First-principles data

## BaYAgS3 in C2/m
r2SCAN+rVV10 results
pressure coefficient of the band gap dE_g/dP: -46.8 meV/GPa
calculated volumetric deformation potential of the energy gap: 2.98 eV
calculated logarithmic volume derivative of the minimum direct bandgap: 2.90 eV
inverse volume compressibility: 63.8 GPa

## LuVO4 in P4/nbm
r2SCAN meta-GGA results
pressure coefficient of the band gap dE_g/dP: -2.9 meV/GPa
calculated volumetric deformation potential of the energy gap: 0.47 eV
calculated logarithmic volume derivative of the minimum direct bandgap: 0.47 eV
inverse volume compressibility: 162 GPa
measured: LuVO4 (I41/amd): pressure slope of the gap = 18.9 meV/GPa (by optical absorption, on a single crystal), bulk modulus = 147 GPa (powder, high-pressure X-ray diffraction in methanol-ethanol)

## AgAuV₂S₄ in P-3m1, trigonal
r2SCAN meta-GGA results
pressure coefficient of the band gap dE_g/dP: -19.8 meV/GPa
calculated volumetric deformation potential of the energy gap: 1.30 eV
calculated logarithmic volume derivative of the minimum direct bandgap: -4.26 eV
logarithmic derivative of the magnetic moment with respect to volume: 7.13
inverse volume compressibility: 65.4 GPa

## Ba₂Ta₂TeO₁₀ in Pbca, orthorhombic
r2SCAN meta-GGA results
pressure coefficient of the band gap dE_g/dP: 36.7 meV/GPa
calculated volumetric deformation potential of the energy gap: -3.04 eV
calculated logarithmic volume derivative of the minimum direct bandgap: -3.17 eV
inverse volume compressibility: 82.9 GPa

## La2ZnSnS5 in Cmc21
r2SCAN meta-GGA results
pressure coefficient of the band gap dE_g/dP: -95.9 meV/GPa
calculated volumetric deformation potential of the energy gap: 6.03 eV
calculated logarithmic volume derivative of the minimum direct bandgap: 5.25 eV
inverse volume compressibility: 62.9 GPa

## TiH2Cl3 in P63/mmc
r2SCAN+U+rVV10 results
pressure coefficient of the band gap dE_g/dP: -38.5 meV/GPa
calculated volumetric deformation potential of the energy gap: 0.39 eV
calculated logarithmic volume derivative of the minimum direct bandgap: 0.39 eV
logarithmic derivative of the magnetic moment with respect to volume: 0.23
inverse volume compressibility: 10.0 GPa

## RbAuSe in Cmcm, orthorhombic
r2SCAN+rVV10 results
pressure coefficient of the band gap dE_g/dP: 1.9 meV/GPa
calculated volumetric deformation potential of the energy gap: -0.04 eV
calculated logarithmic volume derivative of the minimum direct bandgap: -0.99 eV
inverse volume compressibility: 18.0 GPa

## SbB₃O₆ in C2, monoclinic
r2SCAN meta-GGA results
pressure coefficient of the band gap dE_g/dP: -45.1 meV/GPa
calculated volumetric deformation potential of the energy gap: 1.82 eV
inverse volume compressibility: 40.4 GPa

## Ra₂Ca₂Bi₂O in I4/mmm, tetragonal
r2SCAN+rVV10 results
pressure coefficient of the band gap dE_g/dP: -67.7 meV/GPa
calculated volumetric deformation potential of the energy gap: 2.62 eV
calculated logarithmic volume derivative of the minimum direct bandgap: 2.62 eV
inverse volume compressibility: 38.7 GPa

## C17H23NO4 in P1
r2SCAN+rVV10 results
pressure coefficient of the band gap dE_g/dP: -72.4 meV/GPa
calculated volumetric deformation potential of the energy gap: 1.05 eV
calculated logarithmic volume derivative of the minimum direct bandgap: 1.08 eV
inverse volume compressibility: 14.5 GPa

## CrTiF₅ in C2/m, monoclinic
r2SCAN+U results
pressure coefficient of the band gap dE_g/dP: -12.1 meV/GPa
calculated volumetric deformation potential of the energy gap: 0.68 eV
calculated logarithmic volume derivative of the minimum direct bandgap: 0.62 eV
logarithmic derivative of the magnetic moment with respect to volume: 0.07
inverse volume compressibility: 56.0 GPa

## ZnIn₂VO₆ in P1, triclinic
r2SCAN+U results
pressure coefficient of the band gap dE_g/dP: -27.8 meV/GPa
calculated volumetric deformation potential of the energy gap: 3.37 eV
calculated logarithmic volume derivative of the minimum direct bandgap: 2.99 eV
logarithmic derivative of the magnetic moment with respect to volume: 0.37
inverse volume compressibility: 121 GPa

## Gd3ReO7 in Cmcm
r2SCAN meta-GGA results
pressure coefficient of the band gap dE_g/dP: 1.8 meV/GPa
calculated volumetric deformation potential of the energy gap: -0.27 eV
calculated logarithmic volume derivative of the minimum direct bandgap: -0.37 eV
logarithmic derivative of the magnetic moment with respect to volume: 0.03
inverse volume compressibility: 149 GPa

## BaMg₃(CO₃)₄ in R32, rhombohedral
r2SCAN meta-GGA results
pressure coefficient of the band gap dE_g/dP: 16.0 meV/GPa
calculated volumetric deformation potential of the energy gap: -1.49 eV
calculated logarithmic volume derivative of the minimum direct bandgap: -2.02 eV
inverse volume compressibility: 93.0 GPa

## TiRuZn in I4mm, tetragonal
r2SCAN meta-GGA results
pressure coefficient of the band gap dE_g/dP: -7.8 meV/GPa
calculated volumetric deformation potential of the energy gap: 1.34 eV
calculated logarithmic volume derivative of the minimum direct bandgap: -1.27 eV
inverse volume compressibility: 173 GPa

## Sr7H12Br2 in P-6
r2SCAN meta-GGA results
pressure coefficient of the band gap dE_g/dP: 35.1 meV/GPa
calculated volumetric deformation potential of the energy gap: -1.37 eV
calculated logarithmic volume derivative of the minimum direct bandgap: -0.53 eV
inverse volume compressibility: 38.9 GPa

## MoO₂Cl₂·H₂O in Pmn2₁, orthorhombic
r2SCAN+rVV10 results
pressure coefficient of the band gap dE_g/dP: -59.6 meV/GPa
calculated volumetric deformation potential of the energy gap: 1.34 eV
calculated logarithmic volume derivative of the minimum direct bandgap: 1.49 eV
inverse volume compressibility: 22.6 GPa

## Cs₂PdI₂Br₄ in I4/mmm, tetragonal
r2SCAN+rVV10 results
pressure coefficient of the band gap dE_g/dP: -175 meV/GPa
calculated volumetric deformation potential of the energy gap: 3.22 eV
calculated logarithmic volume derivative of the minimum direct bandgap: 2.24 eV
inverse volume compressibility: 18.4 GPa

## Li₂PdF₆ in P4₂/mnm, tetragonal
r2SCAN meta-GGA results
pressure coefficient of the band gap dE_g/dP: 14.1 meV/GPa
calculated volumetric deformation potential of the energy gap: -0.80 eV
calculated logarithmic volume derivative of the minimum direct bandgap: -0.80 eV
inverse volume compressibility: 56.6 GPa

## caesium hexafluorotitanate (Cs₂TiF₆) in P-3m1, trigonal
r2SCAN meta-GGA results
pressure coefficient of the band gap dE_g/dP: 19.8 meV/GPa
calculated volumetric deformation potential of the energy gap: -0.49 eV
calculated logarithmic volume derivative of the minimum direct bandgap: -0.48 eV
inverse volume compressibility: 24.9 GPa

## NaBrO4·H2O in C2/c
r2SCAN meta-GGA results
pressure coefficient of the band gap dE_g/dP: 4.5 meV/GPa
calculated volumetric deformation potential of the energy gap: -0.08 eV
calculated logarithmic volume derivative of the minimum direct bandgap: 0.12 eV
inverse volume compressibility: 16.7 GPa

## ZnGeF4 in P-1
r2SCAN+rVV10 results
pressure coefficient of the band gap dE_g/dP: -79.1 meV/GPa
calculated volumetric deformation potential of the energy gap: 2.21 eV
calculated logarithmic volume derivative of the minimum direct bandgap: 2.21 eV
inverse volume compressibility: 28.0 GPa

## Sr₃GeP₄ in Pnma, orthorhombic
r2SCAN+rVV10 results
pressure coefficient of the band gap dE_g/dP: 49.4 meV/GPa
calculated volumetric deformation potential of the energy gap: -2.33 eV
calculated logarithmic volume derivative of the minimum direct bandgap: -2.68 eV
inverse volume compressibility: 47.3 GPa

## C₁₂H₁₄Cu₃I₃N₄S in P-1, triclinic
r2SCAN+rVV10 results
pressure coefficient of the band gap dE_g/dP: -43.1 meV/GPa
calculated volumetric deformation potential of the energy gap: 0.63 eV
calculated logarithmic volume derivative of the minimum direct bandgap: 0.60 eV
inverse volume compressibility: 14.6 GPa